C18H12N2O2 (P-1): calculated and measured properties

Volume. Calculations give 9.582 Å³/atom with HSE06+D3(BJ), 9.355 Å³/atom with r2SCAN+D3(BJ), 9.29 Å³/atom with r2SCAN+rVV10 and 9.415 Å³/atom with rVV10. In the lab it is 9.83 Å³/atom (diffraction).